Calculated properties

Measurements on Ta3N5 (Cmcm) find a formation enthalpy of -849.8 kJ/mol (powder, high-temperature oxide melt drop solution calorimetry). According to r2SCANh, Ta3N5 [Cmcm] has a ΔE<sub>f</sub> of -1.3 eV/atom.
At the optB88-vdW level, Tm2ZnS4 [Pnma] shows a ΔE<sub>f</sub> of -1.8 eV/atom.
At the revPBE+D3 level, trirutile-type magnesium ditantalate shows a ΔE<sub>f</sub> of -2.8 eV/atom.
According to HSE06+D3, CsCdInTe<sub>3</sub> [#15] (remark: it relaxed far from the starting structure) has a ΔE<sub>f</sub> of -0.7 eV/atom.
Experiment gives GdAlO3 (Pnma) a formation enthalpy of -1785 kJ/mol, or -3.7001 eV/atom (perovskite, 298 K). According to B3LYP, gadolinium orthoaluminate perovskite [#62] has a ΔE<sub>f</sub> of -3.6 eV/atom.
At the rVV10 level, SnP<sub>2</sub>S<sub>6</sub> [#146] shows a ΔE<sub>f</sub> of -0.3 eV/atom.
Experiment gives CuCl2 (C2/m) a formation enthalpy of -220.1 kJ/mol (298 K). At the HSE06+D3 level, tolbachite (CuCl2) [C2/m] shows a ΔE<sub>f</sub> of -0.7 eV/atom.
At the r2SCAN+D3 level, perovskite neodymium gallium oxide shows a ΔE<sub>f</sub> of -3.0 eV/atom.
At the DFT-r2SCAN level, BaZnOS (barium zinc oxysulfide) [#63] shows a ΔE<sub>f</sub> of -2.0 eV/atom.
According to BEEF-vdW, L12 Pd<sub>3</sub>Sn has a ΔE<sub>f</sub> of -0.5 eV/atom.
At the vdW-DF3-opt2 level, Nb<sub>4</sub>AlC<sub>3</sub> [#194] shows a ΔE<sub>f</sub> of -0.6 eV/atom.
As measured, K2Mn(SO4)2(H2O)2 (phase not stated) has a formation enthalpy of -743.7 kcal/mol (298 K). According to MS2, K<sub>2</sub>Mn(SO<sub>4</sub>)<sub>2</sub>·2H<sub>2</sub>O [#2] has a ΔE<sub>f</sub> of -1.5 eV/atom.
According to rVV10, YNiGe<sub>3</sub> [#65] has a ΔE<sub>f</sub> of -0.5 eV/atom.
At the r2SCAN+D4 level, Na<sub>7</sub>Co<sub>2</sub>O<sub>6</sub> [#15] shows a ΔE<sub>f</sub> of -1.5 eV/atom.
At the HSEsol level, monoclinic neodymium dititanate [#4] shows a ΔE<sub>f</sub> of -3.5 eV/atom.
Measurements on Na2S2 (P63/mmc) find a formation enthalpy of -398 kJ/mol (powder, 298.15 K, experimental value quoted from the National Bureau of Standards tables). At the revTPSS level, beta-Na2S2 [P63/mmc] shows a ΔE<sub>f</sub> of -0.9 eV/atom.